Calculated properties

Within r2SCAN meta-GGA, MnNi2Pt (P4/mmm) is found to have a V/N of 13 Å³/atom.
orthorhombic Ca2Rh5B4 (No. 69) was studied in r2SCAN meta-GGA, where its V/N equals 14 Å³/atom. Experiment gives it a volume of 13.54 Å³/atom (diffraction).
BaRh5Sb2 (Immm) was studied in r2SCAN meta-GGA, where its V/N equals 19 Å³/atom.
rhombohedral Ti2Fe3As2 (No. 160) was studied in r2SCAN meta-GGA, where its V/N equals 13 Å³/atom.
Within r2SCAN meta-GGA, Co3FeS4 (P-43m) is found to have a V/N of 18 Å³/atom.
V5Mo5Cr2 (C2/m) was studied in r2SCAN meta-GGA, where its V/N equals 14 Å³/atom.
Within r2SCAN+rVV10, La9Sb16Br3 (P63/m) is found to have a V/N of 31 Å³/atom. When La9Sb16Br3 (P63/m) is measured, the volume is 30.14 Å³/atom (293 K, diffraction).
monoclinic C10H6Cl2N2O2 (No. 14) was studied in r2SCAN+rVV10, where its V/N equals 11 Å³/atom. When it is measured, the volume is 11.74 Å³/atom (173 K, diffraction).
tetragonal Mn2TiAl (No. 123) was studied in r2SCAN meta-GGA, where its V/N equals 15 Å³/atom.
orthorhombic Nb12Ge3As (No. 47) was studied in r2SCAN meta-GGA, where its V/N equals 17 Å³/atom.
tetragonal Sr2MnRh4Ge3 (No. 115) was studied in r2SCAN meta-GGA, where its V/N equals 19 Å³/atom.
MoCr2Ir5 (Fmm2) was studied in r2SCAN meta-GGA, where its V/N equals 14 Å³/atom.
Within r2SCAN meta-GGA, Ca2PtO4 (Imma) is found to have a V/N of 14 Å³/atom.
Fr2LiPS4 (Fddd) was studied in r2SCAN+rVV10, where its V/N equals 30 Å³/atom.
trigonal KCeMo2O8 (No. 164) was studied in r2SCAN+U, where its V/N equals 20 Å³/atom.
Within r2SCAN meta-GGA, monoclinic Sr5RhAg2 (No. 15) is found to have a V/N of 36 Å³/atom.
Within r2SCAN+rVV10, orthorhombic Rb2CuMnS4 (No. 70) is found to have a V/N of 25 Å³/atom.
Within r2SCAN meta-GGA, cubic TaRuIrZn (No. 216) is found to have a V/N of 15 Å³/atom.
monoclinic Tl3Bi2MnTe6 (No. 12) was studied in r2SCAN+rVV10, where its V/N equals 32 Å³/atom.
Within r2SCAN meta-GGA, Ba6RhPdIn (P312) is found to have a V/N of 48 Å³/atom.
Within r2SCAN+rVV10, TlRhF6 (C2/m) is found to have a V/N of 13 Å³/atom.
orthorhombic rubidium germanium bromide (No. 33) was studied in r2SCAN+rVV10, where its V/N equals 34 Å³/atom. Experimentally, RbGeBr3 (Pna21) has a volume of 34.80 Å³/atom (diffraction).
monoclinic LiAgCl4 (No. 15) was studied in r2SCAN+rVV10, where its V/N equals 22 Å³/atom.
Within r2SCAN+rVV10, rhombohedral SrLaPSe (No. 160) is found to have a V/N of 29 Å³/atom.